Benchmark for KCd(CO3)F (P-6c2)

Volume
- calculated, r2SCAN+rVV10: 14.16 Å³/atom
- calculated, DFT (r2SCAN): 14.46 Å³/atom
- calculated, hybrid DFT (HSE06): 14.86 Å³/atom
- experiment: 14.43 Å³/atom (293 K, diffraction)

Lattice constant c
- calculated, DFT (r2SCAN): 8.9 Å
- experiment: 8.846 Å

Highest zone-center phonon (calculated without LO-TO splitting)
- calculated, DFT (r2SCAN): 1441 cm⁻¹
- experiment: 1432 cm⁻¹ (the peak of a broad band, by infrared spectroscopy, on a powder in KBr)